First-principles data

Q: What does r²SCAN+rVV10 give for Rb6CaBr8 in R-3?
A: The me* in the ab plane is 0.41 m_0 and the electron effective mass along [001] is 0.38 m_0.

Q: What does DFT (r2SCAN) give for tetragonal strontium iridium silver antimonide Sr₂Ir₃AgSb₄ in P4̄m2, #115?
A: The mean net atomic charge of Sr from Bader analysis is 1.43 e, the mean net atomic charge of Ir from Bader analysis is -1.15 e, the mean net atomic charge of Ag from Bader analysis is -0.18 e and the mean net atomic charge of Sb from Bader analysis is 0.19 e.

Q: What does DFT (r2SCAN) give for orthorhombic bismuth scandate in Pnma, #62?
A: The stiffness matrix element C44 is 53.3 GPa, the stiffness matrix element C55 is 63.9 GPa and the stiffness matrix element C66 is 65.9 GPa.

Task: estimate the DFT (r2SCAN) result for B2 GaNi.
Answer: stiffness matrix element C11 202 GPa, stiffness matrix element C12 166 GPa and stiffness matrix element C44 97.0 GPa

Task: estimate the DFT (r2SCAN) result for hexagonal AuCuIrMg₃Y₃ in P6̄, #174.
Answer: intensity reflection coefficient at 450 nm 55 %, intensity reflection coefficient at 550 nm 59 %, intensity reflection coefficient at 633 nm 61 % and intensity reflection coefficient at 650 nm 61 %

Q: What does r²SCAN+rVV10 give for monoclinic C₂H₃CuN₄ in P2₁/c, #14?
A: The mean atomic volume is 9.0 Å3/atom.
Measurements on C2H3CuN4 (P21/c) find a volume of 9.71 Å³/atom (293 K, diffraction).

Q: What does DFT (r2SCAN) give for NbV2Ga3 in Cmmm?
A: The number of electrons in occupied 4p states per Ga atom is 2.3 and the occupied Ga 4p band center relative to the Fermi level is -4.01 eV.

Q: What does r²SCAN+U give for triclinic Ni₂Mn₃VP₆O₂₄ in P1, #1?
A: The nearest-neighbour P–O distance is 1.49 Å, the nearest-neighbour Mn–O distance is 1.85 Å, the nearest-neighbour V–O distance is 1.85 Å and the nearest-neighbour Ni–O distance is 2.02 Å.

Q: What does r²SCAN+U shifted to the HSE06 gap give for trigonal potassium iron molybdenum oxide KFeMo₂O₈ in P3̄m1, #164?
A: The optical absorption edge at 1 μm⁻¹ (direct transitions only) is 4.03 eV, the calculated absorption onset energy minus bandgap is 0.15 eV, the optical absorption edge at 10 μm⁻¹ (direct transitions only) is 4.28 eV, the optical absorption coefficient for vertical transitions at a wavelength of 589 nm is 0.00 per μm and the ideal PCE at 0.5 μm absorber thickness (direct transitions only) is 0.0 %.

Q: What does DFT (r2SCAN) give for triclinic silver mercury tin selenide Ag₄Hg₃Sn₂Se₉ in P1, #1?
A: The Eg (r2SCAN, no SOC) is 0.54 eV.

Q: What does DFT (r2SCAN) give for cubic intermetallic MgCuSn in F4̄3m, #216?
A: The imaginary part of the dielectric constant due to interband transitions at 0.5 eV is 35, the imaginary part of the dielectric constant due to interband transitions at 0.75 eV is 19, the imaginary part of the dielectric constant due to interband transitions at 1 eV is 6.5, the imaginary part of the dielectric constant due to interband transitions at 1.25 eV is 3.3, the imaginary part of the dielectric constant due to interband transitions at 1.5 eV is 2.0 and the imaginary part of the dielectric constant due to interband transitions at 2 eV is 1.0.

Q: What does DFT (r2SCAN) give for tetragonal thorium iridium silicide ThIrSi₃ in I4mm, #107?
A: The enthalpy of formation is -0.86 eV/atom.

Q: What does DFT (r2SCAN) give for CuPdZr2F11 in C2/m?
A: The degree of spin polarization of the current is -100 %.

Task: estimate the r²SCAN+U result for monoclinic Sr₂MnCmO₆ in P2₁/c, #14.
Answer: number of electrons in occupied 3d states per Mn atom 4.8, occupied Mn 3d band center relative to the Fermi level -4.15 eV, Cm 6d orbital occupancy per atom 1.5, band center ε_6d − EF of occupied Cm states -3.35 eV, Cm 5f orbital occupancy per atom 6.9 and band center ε_5f − EF of occupied Cm states -1.85 eV

Q: What does r²SCAN+rVV10 give for La5RhSe4 in I4/mmm?
A: The plasma energy is 3.01 eV, the rms electron group velocity at EF is 3.90 ×10⁵ m/s, the resistivity–mean free path product (ρλ) is 24.3 ×10⁻¹⁶ Ω m², the minimum plasma frequency is 2.01 eV, the Drude plasma energy (maximum over directions) is 3.40 eV and the resistivity × MFP along the best axis is 20.2 ×10⁻¹⁶ Ω m².

Q: What does DFT (r2SCAN) give for orthorhombic intermetallic Sr₂In in Cmcm, #63?
A: The plasma energy is 3.23 eV, the rms electron group velocity at EF is 5.37 ×10⁵ m/s, the resistivity–mean free path product (ρλ) is 28.0 ×10⁻¹⁶ Ω m², the minimum plasma frequency is 2.25 eV, the Drude plasma energy (maximum over directions) is 4.31 eV and the resistivity × MFP along the best axis is 17.9 ×10⁻¹⁶ Ω m².